| compound | space group | case | functional | remark | calculated band gap [eV] | lab value |
|---|---|---|---|---|---|---|
| tetragonal niobium diselenide (NbSe2) | P4_2/mnm, tetragonal | - | HSE | - | 0.00 | NbSe2 (2H, P63/mmc): band gap = 0 eV (a metal, no gap) |
| rhombohedral Fe3Cu4 | R3, rhombohedral | +4.5% biaxial strain in the (10-10) plane | HSE | - | 0.00 | - |
| cubic lanthanum gallate | - | - | TASK | - | 4.73 | LaGaO3 (Pnma): band gap = 4.4 eV |
| γ-gallium(II) selenide | R3m, rhombohedral | +2.4% uniaxial strain along [1-100] | HSE06+D3 | - | 1.64 | unstrained GaSe (R3m): band gap = 2.1 eV (Photoluminescence) |
| B2 RuGa | Pm-3m | -1.5% biaxial strain in the (001) plane | optB88-vdW | - | 0.00 | - |
| RuSe2 | P42/mnm | - | PBEsol+DMFT | - | 0.00 | RuSe2 (Pa-3): band gap = 0.9 eV |
| C6H2B2Cl2O4 | P-1 | at 6 GPa | r2SCAN+D3(BJ)-ATM | - | 3.09 | - |
| cubic C4H12Br4FeN | F-43m, cubic | - | DFT-LDA | - | 0.96 | - |
| monoclinic Ba2SrWSe6 | C2/m, monoclinic | - | revM06 | doubtful | 1.95 | - |
| monoclinic MgCrF5 | C2/c, monoclinic | spins up-up-down-down | MGGAC | - | 3.36 | - |
| Y3ScGeBiTe2 | Pm | - | optB88-vdW | - | 0.00 | - |
| CsMg2Cd2As3 | Pmmm | on the lattice of CsMg2Zn2As3 | r²SCAN | - | 0.87 | - |
| HfZr2Ni4As4 | Pm | - | PBEsol+DMFT | - | 0.00 | - |
| tetragonal YNb2Al4 | I4/mmm, tetragonal | - | PBEsol+DMFT | - | 0.00 | - |
| h-BN | P63/mmc | +1% uniaxial strain along [1-100] | rev-vdW-DF2 | - | 3.45 | unstrained BN (hexagonal, P63/mmc): band gap = 6.4 eV (approximate) |
| Si2N2O | Cmc21 | - | evGW@r2SCAN | - | 7.75 | - |
| R-niobium(V) oxide | C2/m, monoclinic | - | r²SCAN | - | 2.68 | Nb2O5 (amorphous): band gap = 3.4 eV |
| trigonal Zn3SiS2F6 | P-3m1, trigonal | - | PBEsol+D3(BJ) | - | 3.29 | - |
| Li3N | P6/mmm | +2% biaxial strain in the (0001) plane | GW (G0W0@PBE) | - | 1.72 | unstrained Li3N (P6/mmm): band gap = 2.2 eV (300 K) |
| cubic LaPd2 | Fd-3m, cubic | on the lattice of YbPd2 | HSE | - | 0.00 | - |
| tetragonal BaTiSn2O6 | P4mm, tetragonal | on the lattice of BaZrSn2O6 | PBEsol+U | - | 1.52 | - |
| tetragonal ZrCdAl2 | P4/mmm, tetragonal | - | vdW-DF2 | - | 0.00 | - |
| tetragonal Pb2NbIrO6 | P4/mmm, tetragonal | P4/mmm order with 67% unlike pairs | DFT-LDA | - | 0.00 | - |
| trigonal Cd2Hg2STe3 | P3m1, trigonal | -0.5% biaxial strain in the (0001) plane | HSE | - | 0.21 | - |
| trigonal Hf3ZrS5Te3 | P3m1, trigonal | +2.4% biaxial strain in the (0001) plane | rev-vdW-DF2 | - | 0.00 | - |
| monoclinic La6AgAuO12 | C2/m, monoclinic | - | r²SCAN | - | 1.47 | - |
| monoclinic Ti6CSe2 | C2/m, monoclinic | - | HSE | - | 0.00 | - |
| orthorhombic Ta4CoNi | F222, orthorhombic | - | HSE | - | 0.00 | - |
| orthorhombic C5H3I2N | Fmm2, orthorhombic | at 2 GPa | r2SCAN+D4 | - | 3.03 | - |
| hexagonal NbRuSi | P-62m, hexagonal | on the lattice of HfRuSi | SCAN | - | 0.00 | unstrained NbRuSi (TiFeSi type, oI36, Ima2): band gap = 0 eV (a metal, no gap) |
| tetragonal Ir5GaAl4 | P4/mmm, tetragonal | +3% shear strain between [110] and [001] | HSE12s | - | 0.00 | - |
| tetragonal PdAgSn | P4/nmm, tetragonal | - | HSE | - | 0.00 | - |